First-principles data

| compound | space group | system | method | average volume per atom [A^3/atom] | measured |
|---|---|---|---|---|---|
| tetragonal MnPt | P4/mmm, tetragonal | +2.25% biaxial strain in the (110) plane | HSEsol | 15.1 | unstrained MnPt (P4/mmm): volume 14.66 Å³/atom (diffraction) |
| trigonal AsGa3Sb2 | P3m1, trigonal | at 2 GPa | GAM | 28.1 | - |